DFT results

monoclinic LaTi2Zn9 intermetallic in C2/m, neutral titanium vacancy defect (VTi), 36-atom cell, chemical potentials of the pure elements | HSE (remark: doubtful: it includes the strain energy of another functional's geometry) | formation energy: 2.42 eV
orthorhombic In4AlSb5 (indium aluminum antimonide) in F222, substitutional silicon impurity at the indium site (SiIn) (site 2 of 2), substituted fraction x = 1/12 | r2SCAN+D4 (remark: doubtful) | substitution energy: 1.69 eV
Pt2NiGa in P4/mmm | optB86b-vdW | density of states within about 0.4 eV of the Fermi level: 0.824 states/eV per atom
triclinic InNH5OF4 in P-1, neutral hydrogen vacancy defect (VH) (site 3 of 5), 24-atom supercell | GGA-PBEsol | net spin moment of the cell: 1 μB | largest spin moment on one atom: 0.535 μB
orthorhombic MgB7 (magnesium heptaboride) in Imma, substitutional gallium impurity at the boron site (GaB) (site 5 of 5), substituted fraction x = 1/56 | HSEsol (remark: doubtful: the cell isn't fully relaxed) | computed widest gap near the Fermi level: 1.864 eV | computed gap between filled and empty levels: 1.864 eV [measured: undoped MgB7 (Imma): band gap 1.9 eV (single crystal, UV-vis spectroscopy)]
Y5PtAu4 in P4/mmm, (101) surface, 3.5 Å film | r²SCAN | work function: 3.58 eV
tetragonal FeCoRu2Ga4 intermetallic in I4mm | r2SCAN+rVV10 (remark: doubtful) | net magnetic moment: 0.24 μB per atom
cubic YB6 (yttrium hexaboride) in Pm-3m, substitutional indium impurity at the yttrium site (InY), substituted fraction x = 1/8 | r²SCAN | density of states within about 0.4 eV of the Fermi level: 0.106 states/eV per atom